Simulation summary

AlVC2 (space group P3m1, no. 156), under biaxial strain of +1% in the (0001) plane by PET-OMat-S (machine-learned potential) => total energy per atom referenced to zero strain 2.653 meV atom⁻¹, average in-plane normal stress (+ tensile, − compressive) 3.656 GPa
Pb5SeTe4 (space group R-3m), -4.5% uniaxial strain along [11-20] by MACE-MPA-0 (machine-learned potential) => total energy per atom referenced to zero strain 9.288 meV atom⁻¹, σ_uniaxial (tensile > 0) -1.888 GPa
MnS (space group R-3m, no. 166) by RPBE => maximum local spin moment 4.023 Bohr magnetons [experimental value: MnS (α, Fm-3m): ordered moment 5 μB (for Mn, 4.2 K)]
AgCu5I6 (space group Pm, no. 6), uniaxial [010] strain of +0.75% by PBE+D3+SOC => average electron effective mass 0.16 mₑ
CGeSi14 (space group P-4m2, no. 115) by PET-OMat-S (machine-learned potential) => ΔEf 0.07 eV/atom
W2MoReS8 (space group Pmm2, no. 25), under biaxial strain of -0.75% in the (010) plane by GGA-PBE => density of electronic states g(E) within roughly 0.4 eV on either side of the Fermi level 0.226 states/eV per atom
Na2Co3P2Cl2 (space group C2/c, no. 15) by GGA-PBEsol => average volume per atom 16.7 Å^3/atom
MnNi2 (space group P-3m1) by GGA-PBE => ΔEf 0.05 eV/atom
Sr2YRuO6 (space group R-3, no. 148) by GGA-PBEsol => magnetization M 0.30 μ_B/atom
Ta3NbSe10 (space group Cm) by GGA-PBE => calculated bandgap 0.00 eV
RbPbBr3 (space group Pm-3m, no. 221), at p = 2 GPa by LDA => softest optical mode frequency at q = 0 (negative if unstable) -34.11 cm^-1
Ti2NbN3 (space group P-3m1, no. 164), under biaxial strain of +2.4% in the (0001) plane by GGA-PBEsol => density of electronic states g(E) within roughly 0.2 eV on either side of the Fermi level 0.440 states/eV per atom, total energy per atom referenced to zero strain 17.42 meV atom⁻¹, average in-plane normal stress (+ tensile, − compressive) 11.68 GPa
Ga2AlAs3 (space group Imm2, no. 44), uniaxial [010] strain of +2% by GGA-PBEsol => longest As–X distance (X = first-shell neighbor) 2.482 angstrom, average lateral strain -0.496 %
chalcopyrite AgAlS2 by GGA-PBEsol => average volume per atom 20.7 Å^3/atom [experimental value: volume 20.80 Å³/atom (diffraction)]
hexagonal close-packed Lu by PET-OMAD-S (machine-learned potential) => average volume per atom 27.0 Å^3/atom [experimental value: volume 29.69 Å³/atom (diffraction)]
Ba2SrTi3O9 (space group P3m1, no. 156), uniaxial [1-100] strain of -2% by GGA-PBE => average volume per atom 13.0 Å^3/atom
MgZn3S3Se (space group Pm, no. 6) by revPBE => average electron effective mass 0.18 mₑ
ReTe2 (space group P6_3/mmc, no. 194) by TPSS => calculated bandgap 0.00 eV
TiGePTe2, two-dimensional (2D) nanosheet by GGA-PBEsol (remark: without LO-TO splitting) => highest-frequency Γ mode without LO–TO splitting 295 cm^-1
In2GaAlN4 (space group P3m1, no. 156), P3m1-ordered, unlike-pair fraction 30% by PET-OMat-S (machine-learned potential) => average volume per atom 13.6 Å^3/atom
Ga3SbPAs (space group P3m1, no. 156) by PET-OMAD-S+D3(BJ) (machine-learned potential) => softest optical mode frequency at q = 0 (negative if unstable) 43.17 cm^-1
MgZn2O3 (space group Imm2, no. 44), uniaxial [001] strain of +2.4% by GGA-PBEsol => softest optical mode frequency at q = 0 (negative if unstable) 115.2 cm^-1, average high-frequency dielectric constant 4.176, mean long-wavelength refractive index 2.043
NbAs (space group I4_1md, no. 109) by GGA-PBE => compression modulus 162 GPa [experimental value: bulk modulus 179.6 GPa (tetragonal, powder, 300 K, high-pressure XRD)]
La4Ti3O12 (space group R-3, no. 148), under biaxial strain of -2.25% in the (0001) plane by GGA-PBEsol => average electron effective mass 1.72 mₑ
SnC7 (space group P-43m) by r²SCAN (remark: without LO-TO splitting) => highest-frequency Γ mode without LO–TO splitting 1195 cm^-1
LuFe2O4 (space group C2/m), -2% biaxial strain in the (001) plane by GGA-PBE => a 5.750 angstrom, b-axis length 3.365 angstrom, unit cell dimension c 8.960 angstrom, mass density 6.900 g cm⁻³, ⟨dNN⟩ 1.985 angstrom, d_min(Fe–first shell) 1.920 angstrom [experimental value: LuFe2O4 (C2/m): a = 5.956, b = 3.437, c = 8.643 Å (synchrotron X-ray and neutron powder diffraction, on the paper's own axes)]
Cd2Ta2O7 (space group Fd-3m, no. 227), shear strain of +6.75% between the [001] and [110] directions by GGA-PBEsol => calculated bandgap 1.87 eV [experimental value: unstrained Cd2Ta2O7 (Fd-3m): band gap 3.35 eV]
Li2GaAlO4 (space group C2/m) by GGA-PBEsol => average volume per atom 8.5 Å^3/atom
CsSr2AsCl2 (space group P-6m2, no. 187) by WC => hole effective mass (harmonic mean over directions) 0.972 mₑ
WSTe, two-dimensional (2D) nanosheet, -1% equibiaxial in-plane strain by r²SCAN => total energy per atom referenced to zero strain 3.328 meV atom⁻¹, average in-plane stress σ2D (+ tensile, − compressive) -1.520 N/m
RuNiPt2 (space group P4/mmm, no. 123), using the RuNiCu2 cell parameters by revPBE => magnetization M 0.00 μ_B/atom
Mg2Zn3O5 (space group R3m), -0.8% biaxial strain in the (0001) plane by GGA-PBE => total energy per atom referenced to zero strain 1.314 meV atom⁻¹, average in-plane normal stress (+ tensile, − compressive) -1.959 GPa